Computed values

At the PBEsol level, CdInAlO4 (R3m) shows a computed bandgap energy of 1.00 eV. According to MACE-MPA-0+D3(BJ) (machine-learned potential), the alpha-dilithium oxide(110) surface (13.1 Å slab) has a surface energy γ of 1.42 J/m^2. At the PET-OMat-S (machine-learned potential) level, monoclinic InGaAl₂N₄ (Pm, no. 6) shows a highest phonon frequency at q = 0 for the cell used in the calculation of 748.1 cm⁻¹ and a mixing energy relative to GaAlN₂ and InAlN₂ in the Pmn21 structure of 20.37 meV/atom. At the PBE+D3(BJ) level, monoclinic Sn₂Mo₂S₇Se (Pm, no. 6) shows a lattice parameter a of 6.581 angstrom, a unit-cell edge length b of 3.399 angstrom and a unit-cell edge length c of 10.83 angstrom. According to HSE06+D3(BJ), the (110) surface of LiAsSe2 (C2/m) (5.4 Å film) has a computed Eg^dir of 0.656 eV. Experimentally, bulk LiAsSe2 (Cc) has an optical gap of 1.06 eV (at an unstated temperature). According to PBE, trigonal Pt₂Al₃ (P-3m1, no. 164) has a density of states N(E) averaged over approximately EF ± 0.4 eV of 0.196 states/eV per atom. At the PBEsol level, the tetragonal ordered Zr₀.₅Hf₀.₅O₂(100) surface (I-4m2, no. 119) (4.0 Å slab) shows a VBM depth below vacuum of 7.40 eV. According to MACE-MPA-0 (machine-learned potential), antiperovskite Sr₃PbO has an isotropic aggregate VP of 3.937 km/s, a vt (polycrystal) of 2.414 km/s and a Debye temperature from elastic constants of 261.4 K. According to revPBE+D3(BJ), monoclinic Al₂B₃As₄P (Cm, no. 8) (remark: doubtful: it includes the strain energy of another functional's geometry) has a mixing energy relative to Al₂B₃P₅ and Al₂B₃As₅ in the Cm structure of 12.70 meV/atom. According to PBE, the (11-20) surface of Li4Mg2AuGa (R3m) (9.2 Å film) has a surface energy γ of 0.74 J/m^2. At the PBE+D3(BJ) level, rhombohedral HfSn₂S₆ (R-3, no. 148) shows a V/N of 22.5 Å^3/atom. At the PBE level, monoclinic InGa₂AlP₃As (Cm, no. 8) shows a mixing energy relative to Ga₃AlP₃As and In₃AlP₃As in the R3m structure of 13.76 meV/atom. According to PBE, the (001) surface of rock-salt NbC (Fm-3m) (4.5 Å film) has a surface energy γ of 1.56 J/m^2. Measurements on NbC (Fm-3m) find a mean surface energy of 2.35 J/m². At the r²SCAN level, a neutral Tl-on-Cu antisite in Cu2TlTe2 (I4/mmm) (25-atom cell) shows an average outward movement of the atoms coordinating the defect site of 0.196 angstrom and a maximum host-atom displacement of 0.281 angstrom. According to r²SCAN, the tetragonal CdZn₂S₂Se(100) surface (I-4m2, no. 119) (5.9 Å slab) has a VBM depth below vacuum of 5.94 eV. According to LDA, the (110) surface of IrNi2Cu (Pmmm) (6.4 Å film) has a computed bandgap energy of 0.00 eV. At the LAK level, a neutral Ni-on-Te antisite in 1T-NiTe2 (P-3m1) (27-atom cell, Ni-rich) (remark: doubtful: it includes the strain energy of another functional's geometry) shows a ΔEf of 0.69 eV. At the PET-OMAD-S (machine-learned potential) level, a Sb dopant on a Mg site (Sb_Mg) (site 3 of 3) in monoclinic CdMg₅Te₆ (C2, no. 5) (1 out of 15) shows a substitution energy of 1.74 eV. According to r²SCAN, monoclinic caesium dihydrogen phosphate (P2₁/m, no. 11) has an ε∞ (isotropic average) of 2.337 and an orientationally averaged refractive index in the long-wavelength limit of 1.529. Measurements on it find a refractive index of 1.524 (at 589 nm, greatest principal value, optical microscopy). At the r²SCAN level, a neutral missing Se atom (v_Se) (4-fold site) in a sheet of SrHfSe₆ (32-site supercell) (remark: doubtful) shows a density of states N(E) averaged over approximately EF ± 0.4 eV of 0.307 states/eV per atom. According to HSE06, P substituting for Se in InGaSSe (P-6m2) (1 in 8) has a computed maximum bandgap in the neighbourhood of the Fermi energy of 0.733 eV and a computed energy of the lowest unoccupied state relative to the highest occupied state of 0.000 eV. According to vdW-DF-C09, the β-TaNO(001) surface (P2₁/c, no. 14) (7.7 Å slab) has a computed bandgap energy of 1.83 eV. Measurements on bulk TaNO (P21/c) find a band gap of 2.5 eV. At the PET-OMat-S (machine-learned potential) level, a Ca dopant on a Sc site (Ca_Sc) (site 2 of 3) in tetragonal Sc₅GaN₆ (P4/mmm, no. 123) (1 out of 20) shows a substitution energy of 3.12 eV. At the r²SCAN level, cubic ordered GaSb₀.₇₅P₀.₂₅ (P-43m, no. 215) shows a highest phonon frequency at q = 0 for the cell used in the calculation of 309.2 cm⁻¹.